{"compound": "cubic caesium silver bismuth bromide", "experiment": "bulk modulus 27.3 GPa", "method": "LAK", "bulk modulus [GPa]": 25}
{"compound": "bcc wolfram", "experiment": "bulk modulus 311 GPa (bcc, single crystal, 300 K, adiabatic)", "method": "r²SCAN+rVV10", "bulk modulus [GPa]": 328}
{"compound": "brownmillerite dicalcium ferrite", "method": "vdW-DF2", "bulk modulus [GPa]": 114}
{"compound": "cubic cobaltosic oxide", "experiment": "bulk modulus 190 GPa", "method": "r²SCAN0", "bulk modulus [GPa]": 219}
{"compound": "AlB2-type zirconium boride", "space_group": "P6/mmm", "experiment": "bulk modulus 218 GPa", "method": "vdW-DF3-opt2", "bulk modulus [GPa]": 245}
{"compound": "chrysoberyl (beryllium aluminium oxide)", "experiment": "bulk modulus 242 GPa (high-pressure X-ray diffraction)", "method": "rVV10", "bulk modulus [GPa]": 212}
{"compound": "barium boride", "space_group": "Pm-3m", "method": "GGA-PBE", "bulk modulus [GPa]": 145}
{"compound": "tetragonal TlInSe2", "space_group": "I4/mcm", "method": "r²SCANh", "bulk modulus [GPa]": 28}